At the r²SCAN level, SiO2 (space group Cmcm) (+0.5% biaxial strain in the (100) plane) shows a mean atomic volume of 18.4 Å³/atom. In the lab, unstrained SiO2 (P3221) shows a volume of 12.56 Å³/atom (diffraction).

According to r²SCAN, In₃Cu₅O₄ (space group Cm, monoclinic) (at 1.5 GPa) has a mean atomic volume of 15.5 Å³/atom.

According to PBE, MoP (space group P-6m2, hexagonal) (+3.38% shear strain between [1-100] and [11-20]) has an avg. NN distance r_NN of 2.453 Å, a shortest P nearest-neighbour distance of 2.453 Å and a distance from P to its farthest first-shell neighbor of 2.471 Å.

At the PBE level, FeNi (space group Pm-3m, cubic) shows a magnetic moment of 1.74 μ_B/atom. When FeNi (alloy, Fm-3m) is measured, the saturation moment per atom is 1.64 μB (magnetic induction).

According to PBE, HfCo₂PdSi₄ (space group Pm, monoclinic) (-2.25% biaxial strain in the (010) plane) has a mean atomic volume of 13.9 Å³/atom.

At the PBE+D2 level, rock-salt LiCl (space group Fm-3m, cubic) (+2.4% biaxial strain in the (110) plane) shows a calculated band gap of 6.25 eV. Experimentally, unstrained LiCl (NaCl structure, Fm-3m) has a band gap of 9.4 eV.

At the PBE+D3(BJ) level, VSn2S6 (space group P-3m1) (-3% uniaxial strain along [11-20]) shows an electronic DOS in a window of about ±0.2 eV centered on the Fermi energy of 0.235 states/eV per atom, a spin polarisation of the electronic states near the Fermi level of 88.65 %, a maximum local spin moment of 1.137 μB, an E(ε) − E(0) of 7.069 meV atom⁻¹ and a tension-positive uniaxial stress of -3.820 GPa.

According to HSE06@PBE, SiGeP2O (space group P21) has a calculated band gap of 1.96 eV.

According to CHGNet 0.3.0 (machine-learned potential), 39R-SiC (+2.25% uniaxial strain along [0001]) has an E(ε) − E(0) of 3.326 meV atom⁻¹ and a tension-positive uniaxial stress of 5.250 GPa.

According to r²SCAN, Ca₃NbCAs₂ (space group P-6m2, hexagonal) has an electronic DOS in a window of about ±0.2 eV centered on the Fermi energy of 0.560 states/eV per atom.

At the rVV10 level, SnO (space group Pmn2₁, orthorhombic) (-2.4% biaxial strain in the (010) plane) shows a distance from O to its farthest first-shell neighbor of 2.183 Å and a lattice strain perpendicular to the (010) planes of 1.196 %.

At the PBE level, RbF (space group Fm-3m, cubic) (-1% uniaxial strain along [110]) shows an E(ε) − E(0) of 0.219 meV atom⁻¹ and a tension-positive uniaxial stress of -0.334 GPa.

At the PBE0@PBE level, SnSiO4 (space group I-4) shows a calculated E_g (direct) of 5.945 eV.

At the PBE level, YTe (space group P-6m2, hexagonal) (+1.5% biaxial strain in the (0001) plane) shows an electronic DOS in a window of about ±0.2 eV centered on the Fermi energy of 1.384 states/eV per atom, a mean carrier speed at the Fermi energy of 2.615 10⁵ m/s, an E(ε) − E(0) of 3.750 meV atom⁻¹ and an average in-plane normal stress (+ tensile, − compressive) of 1.419 GPa.

According to vdW-DF2, TcN (space group P6₃/mmc, hexagonal) has a calculated band gap of 0.00 eV.

At the mBJ level, spinel MgGa₂O₄ (space group Fd-3m, cubic) (-1% biaxial strain in the (001) plane) (remark: doubtful) shows a hole effective mass (harmonic mean over directions) of 1.701 m_0.